formula  symmetry  case  observed  theory  remark  result
TlInTeS<sub>4</sub>  #82  -  -  mBJ  -  m<sub>h</sub>* (harmonic average over directions) 2.341 mₑ
Sc<sub>3</sub>Cu<sub>2</sub>Zn  #123  under uniaxial strain of +1% in the [110] direction  -  MACE-MPA-0 (machine-learned potential)  -  strain energy per atom 0.613 meV/atom; σ<sub>uniaxial</sub> (tensile > 0) 1.109 GPa
ScAuIn  #216  -  -  PET-OMAD-S (machine-learned potential)  -  volume 22 Å³/atom
Au2AgZn  P4/mmm  at 8 GPa  -  HISS  -  DOS within ~0.2 eV of E<sub>F</sub> 0.233 states/eV per atom; average Fermi velocity 11.76 10⁵ m/s
GaAl<sub>2</sub>BP<sub>4</sub>  #156  -  -  optB88-vdW  -  lowest zone-center optical phonon frequency (negative if imaginary) 89.26 cm^-1
W<sub>2</sub>IrRu  #139  -  -  r2SCAN  -  volume 15 Å³/atom
epsilon-TiO  -  -  TiO (B1, Fm-3m): resistivity 285 μΩ cm (298 K)  r2SCAN  doubtful  ρ(300 K) 25 μΩ-cm
Ge<sub>4</sub>AsP<sub>3</sub>  #107  -  -  HSEsol  -  DOS within ~0.2 eV of E<sub>F</sub> 0.206 states/eV per atom
ScYPtGa  #38  -  -  HSE06  without LO-TO splitting  highest phonon wavenumber at q = 0 (without LO–TO splitting) 233 cm^-1
TaW3Mo4  Pmmm  +1.5% biaxial strain in the (100) plane, other dimensions held  -  PBEsol  -  DOS within ~0.2 eV of E<sub>F</sub> 0.545 states/eV per atom; strain energy per atom 14.93 meV/atom; mean biaxial stress (tension positive) 9.614 GPa
MgZrN<sub>2</sub>  #166  at 15 GPa  -  rSCAN  -  volume 11 Å³/atom
Ca<sub>3</sub>NiAl<sub>3</sub>Si<sub>2</sub>  #189  -  -  r2SCAN  -  ρ(300 K) 38 μΩ-cm
Sc3Ni2Ga  P4/mmm  -  -  HSE06  -  bulk modulus 102 GPa
In<sub>2</sub>GaAlO<sub>6</sub>  #187  +1.6% (0001) biaxial strain  -  r2SCAN  without LO-TO splitting  highest phonon wavenumber at q = 0 (without LO–TO splitting) 754 cm^-1
Sr3PBr3  Pm-3m  on the lattice of Ca3PBr3  -  HSE06  -  calculated direct band gap 1.884 eV
MgHgO2  R-3m  at 16 GPa  -  HSEsol  -  calculated direct band gap 3.302 eV
Ba2GaTaO6  Fm-3m  -  -  r2SCAN  -  theoretical density 7.876 g cm⁻³; average distance from each atom to its closest neighbor 2.173 Å; a-axis lattice constant 8.062 Å; average of the 6 shortest interatomic distances from the Ta site 2.000 Å
GaAlN2  R3m  +1% uniaxial strain along [11-20], other dimensions held  -  HSE06  -  calculated direct band gap 3.920 eV
Pd<sub>2</sub>NiRu<sub>5</sub>  #139  -  -  PET-OMat-S (machine-learned potential)  -  elastic stiffness constant C<sub>44</sub> 144.8 GPa; Poisson's ratio (Hill) 0.295; longitudinal sound speed in the polycrystalline material 5.822 km/s; polycrystalline transverse sound velocity 3.139 km/s; Debye temperature from elastic wave velocities 435.0 K
AlB<sub>2</sub>P<sub>2</sub>As  #119  +2% (001) biaxial strain  -  HSE06  -  calculated direct band gap 1.436 eV
Mg<sub>2</sub>ScPd<sub>2</sub>  #12  under uniaxial strain of -0.8% in the [001] direction  -  HSE06  -  volume 18 Å³/atom
SrAg<sub>2</sub>Se<sub>2</sub>  #164  -  -  PBEsol  -  elastic stiffness constant C<sub>13</sub> 39.42 GPa; elastic stiffness constant C<sub>33</sub> 85.89 GPa; elastic stiffness constant C<sub>44</sub> 10.60 GPa; Poisson's ratio (Hill) 0.362; longitudinal sound speed in the polycrystalline material 3.523 km/s; polycrystalline transverse sound velocity 1.640 km/s
AlNbO<sub>4</sub>  #216  -  -  PBEsol  -  Voigt–Reuss–Hill shear modulus 20.55 GPa; VRH Young's modulus 57.52 GPa; elastic stiffness constant C<sub>11</sub> 112.8 GPa; elastic stiffness constant C<sub>12</sub> 86.44 GPa; elastic stiffness constant C<sub>44</sub> 27.70 GPa
ZrTiSnS<sub>6</sub>  #156  under uniaxial strain of +1% in the [11-20] direction  -  rVV10  -  σ<sub>uniaxial</sub> (tensile > 0) 1.141 GPa
SnGeSi<sub>6</sub>  #25  at 3 GPa  -  PET-OMAD-S (machine-learned potential)  -  lowest zone-center optical phonon frequency (negative if imaginary) 57.36 cm^-1
B2 RhIn  -  -1.6% (110) biaxial strain  unstrained RhIn (Pm-3m): volume 16.32 Å³/atom (diffraction)  PBEsol  -  volume 16 Å³/atom
Ga<sub>4</sub>N<sub>3</sub>Sb  #6  -  -  PET-OMat-S (machine-learned potential)  -  E<sub>f</sub> -0.1 eV/atom
ZrSn<sub>2</sub>SSe<sub>5</sub>  #156  same cell size and shape as TiSn<sub>2</sub>SSe<sub>5</sub>  -  HSEsol  -  calculated electronic band gap 0.7 eV
Sc4P3S  Cmmm  -  -  rMS-RPBEl  doubtful: it includes the strain energy of another functional's geometry  E<sub>f</sub> -1.7 eV/atom
Zr3Ti2Cu  P4/mmm  -  -  SOGGA  -  volume 18 Å³/atom
K<sub>2</sub>GeSeTe  #11  -  -  r²SCAN+rVV10  -  volume 35 Å³/atom
delta′-NbN  -  (11-20) plane strained biaxially by +1%, remaining dimensions unchanged  -  LDA  -  DOS within ~0.2 eV of E<sub>F</sub> 0.204 states/eV per atom; average Fermi velocity 4.694 10⁵ m/s; strain energy per atom 4.914 meV/atom; mean biaxial stress (tension positive) 8.286 GPa